Cs2YAsSe (space group P-6m2), +0.8% uniaxial strain along [11-20] / PBEsol+SOC / theoretical E<sub>gap</sub>: 0.00 eV
ordered Ge<sub>2.5</sub>Si<sub>0.5</sub>N<sub>4</sub> (space group R-3m), (0001) plane strained biaxially by +2% / HSE06@PBE / theoretical E<sub>gap</sub>: 3.15 eV
tetragonal perovskite BaO<sub>3</sub>Ti / r²SCAN / theoretical E<sub>gap</sub>: 2.35 eV; vs expt.: band gap 3.1 eV (bulk)
GeHfO<sub>8</sub>Sn<sub>2</sub> (space group Pmmm), (100) plane strained biaxially by +1.6% / PBE0@PBE / theoretical E<sub>gap</sub>: 3.60 eV
PtGe2 (space group Cmce), on the lattice of NiGe2 / LDA / theoretical E<sub>gap</sub>: 0.00 eV; vs expt.: unstrained PtGe2 (Pnnm): band gap 0 eV (metallic, no gap)
rutile GeO<sub>2</sub> (space group P4<sub>2</sub>/mnm), (001) plane strained biaxially by +1% / HSE06@PBE / theoretical E<sub>gap</sub>: 2.88 eV; vs expt.: unstrained GeO2 (rutile, P42/mnm): band gap 4.6 eV (single crystal, spectroscopic ellipsometry)
CGeSi (space group Imm2), (001) plane strained biaxially by -2% / GFN1-xTB (tight binding) / theoretical E<sub>gap</sub>: 0.00 eV
B<sub>2</sub>MnV (space group Amm2) / PBE / theoretical E<sub>gap</sub>: 0.00 eV
ordered Sc<sub>0.25</sub>Al<sub>0.75</sub>N (space group P3m1), under an applied pressure of 8 GPa / HSE06 / theoretical E<sub>gap</sub>: 4.35 eV
AlAsGaP (space group R3m), (11-20) plane strained biaxially by -1% / PBEsol / theoretical E<sub>gap</sub>: 1.08 eV
O<sub>4</sub>SiZr (space group F-43m) / PBEsol+U / theoretical E<sub>gap</sub>: 5.03 eV; vs expt.: O4SiZr (body-centred tetragonal, I41/amd): band gap 6.5 eV (approximate experimental value)
anatase TiO2 (space group I41/amd), at 9 GPa / PBE / theoretical E<sub>gap</sub>: 2.00 eV; vs expt.: TiO2 (anatase, I41/amd) at ambient pressure: band gap 3.2 eV (bulk value)
spinel N<sub>4</sub>Zr<sub>3</sub> / LDA / theoretical E<sub>gap</sub>: 0.43 eV; vs expt.: N4Zr3 (cubic Th3P4 type, I-43d): band gap 1.6 eV (direct; spectroscopy combined with theory, soft X-ray spectroscopy)
hexagonal Si<sub>2</sub>Ta, +3% [1-100] uniaxial strain / PBE / theoretical E<sub>gap</sub>: 0.00 eV; vs expt.: unstrained Si2Ta (P6222): band gap 0 eV (a metal, no gap)
monoclinic InGaO3 (space group C2/m), +1.6% biaxial strain in the (001) plane / HSE06@PBE / theoretical E<sub>gap</sub>: 3.14 eV; vs expt.: unstrained InGaO3 (β-Ga2O3 type, C2/m): band gap 3.3 eV (approximate)
ordered CdS<sub>0.5</sub>Se<sub>0.5</sub> (space group P3m1) / PBE0 / theoretical E<sub>gap</sub>: 2.30 eV
LaRbSi<sub>4</sub> (space group Pmmm) / PBEsol / theoretical E<sub>gap</sub>: 0.00 eV
BaS (space group P63/mmc), +1.6% uniaxial strain along [1-100] / PBE+D3 / theoretical E<sub>gap</sub>: 2.31 eV; vs expt.: unstrained BaS (NaCl type, Fm-3m): band gap 3.81 eV (single crystal, 2 K, indirect, X conduction band to Γ valence band)
CoFeSiZn (space group F-43m), under an applied pressure of 3 GPa / BLYP / theoretical E<sub>gap</sub>: 0.00 eV
tetragonal Pb5SSeTe3 (space group I4mm) / HSE06 / theoretical E<sub>gap</sub>: 0.91 eV
Ca<sub>2</sub>O<sub>6</sub>SnTi (space group Amm2) / HSE06 / theoretical E<sub>gap</sub>: 4.12 eV
AuCuMn<sub>2</sub>Sb<sub>2</sub> (space group Cm), +0.5% [001] uniaxial strain / PBE / theoretical E<sub>gap</sub>: 0.00 eV
WSSe (space group R3m) / PBE / theoretical E<sub>gap</sub>: 0.83 eV; vs expt.: WSSe (R3m): optical gap 1.84 eV (film, 1 layer, photoluminescence band centre)
alpha-MgO<sub>4</sub>S, (001) plane strained biaxially by -0.5% / LAK / theoretical E<sub>gap</sub>: 6.76 eV